When a P substitutional on S (next to 1 Ba and 5 Sr) in ordered Ba0.25Sr0.75S (Cmmm, no. 65) (1-in-16 replacement) is calculated with vdW-DF2 (remark: doubtful: differences from other cells or methods may come from unequal k-meshes, smearings or other settings), the maximum site-projected spin moment is 0.320 Bohr magnetons.
We ran r²SCAN+rVV10 on ScVCr2O6 (R3, no. 146) and found that its maximum site-projected spin moment is 2.515 Bohr magnetons.
We ran DFT-PBEsol on the (100) surface plane of EuFCl (P4/nmm, no. 129) (8.0 Å thick layer) and found that its maximum site-projected spin moment is 6.794 Bohr magnetons.
We ran OFR2 on PuBr3 (Cmcm, no. 63) and found that its maximum site-projected spin moment is 5.006 Bohr magnetons.
We ran DFT-HSE06 on melilite-type Be2Nd2SiO7 and found that its maximum site-projected spin moment is 2.826 Bohr magnetons.
When Ca3NiMnO6 (R-3c) is calculated with DFT-r2SCAN (remark: not the ground state; doubtful: two programs disagree under PBEsol), the maximum site-projected spin moment is 2.758 Bohr magnetons. When Ca3NiMnO6 (R-3c) is measured, the ordered moment is 2.2 μB (for Mn, neutron powder diffraction).
We ran HLE16 on the (110) surface plane of Cs2CrF6 (Fm-3m, no. 225) (12.6 Å thick layer) and found that its maximum site-projected spin moment is 2.392 Bohr magnetons.
We ran DFT-r2SCAN on the (100) surface plane of CsK2OsO4 (I-4m2, no. 119) (9.6 Å thick layer) and found that its maximum site-projected spin moment is 0.576 Bohr magnetons.
When the (11-20) surface plane of BaCo2F6 (P-31m, no. 162) (10.6 Å thick layer) is calculated with r²SCAN+rVV10, the maximum site-projected spin moment is 2.689 Bohr magnetons.
We ran rev-vdW-DF2 on the (110) surface plane of TiMnCoGe (F-43m, no. 216) (8.1 Å thick layer) and found that its maximum site-projected spin moment is 2.573 Bohr magnetons.
When Si substituting for N in In6NP5 (P3m1) (1 in 4) is calculated with DFT (LDA), the maximum site-projected spin moment is 0.324 Bohr magnetons.
When ScNiAlO4 (Imma) is calculated with DFT (LDA) (remark: not the ground state), the maximum site-projected spin moment is 1.490 Bohr magnetons.
We ran DFT-r2SCAN on CaInVF6 (P312, no. 149) and found that its maximum site-projected spin moment is 1.649 Bohr magnetons.
When CsNdS2 (R-3m, no. 166) is calculated with HLE17, the maximum site-projected spin moment is 2.985 Bohr magnetons.
We ran DFT-PBEsol on Te substituting for Cl (2-fold site) in a sheet of PuCl3 (1 in 24) and found that its maximum site-projected spin moment is 4.640 Bohr magnetons.
We ran DFT-HSE06 on a Ge substitutional on Sb in RbSbF3Br (P-1, no. 2) (1-in-6 replacement) (remark: doubtful: the result may have an error that comes from the set-up or the analysis) and found that its maximum site-projected spin moment is 0.175 Bohr magnetons.
We ran HISS on an atomically thin sheet of Hf4VS8Se2 (Cm, no. 8) (2 monolayers) and found that its maximum site-projected spin moment is 1.130 Bohr magnetons.
When a Pt substitutional on Si (site 1 of 2) in SiO2 (P-1, no. 2) (1-in-12 replacement) is calculated with DFT-PBEsol (remark: doubtful: two programs disagree under PBEsol), the maximum site-projected spin moment is 0.906 Bohr magnetons.
When Y2VO5 (C2/c, no. 15) is calculated with DFT-PBEsol, the maximum site-projected spin moment is 0.694 Bohr magnetons.
When an atomically thin sheet of VPt4S3Se7 (Cm, no. 8) (2 monolayers) is calculated with HSE06+D3(BJ), the maximum site-projected spin moment is 1.480 Bohr magnetons.
When CdI2-type VBr2 is calculated with r²SCAN+D3(BJ)+SOC (remark: not the ground state), the maximum site-projected spin moment is 2.687 Bohr magnetons and the maximum magnitude of the site-projected orbital moment is 0.008 Bohr magnetons.
We ran DFT-PBEsol on a neutral N monovacancy in Al3BN2P2 (P-4m2, no. 115) (calculated in a cell of 64 atoms) (remark: doubtful: the result may have an error that comes from the set-up or the analysis) and found that its maximum site-projected spin moment is 0.053 Bohr magnetons.
We ran TASK on a neutral U monovacancy in Cs2U2O7 (C2/m, no. 12) (calculated in a cell of 33 atoms) and found that its maximum site-projected spin moment is 0.404 Bohr magnetons.
When Li5RuO4 (C2/m) is calculated with PBEsol+SOC, the maximum site-projected spin moment is 2.134 Bohr magnetons and the maximum magnitude of the site-projected orbital moment is 0.093 Bohr magnetons.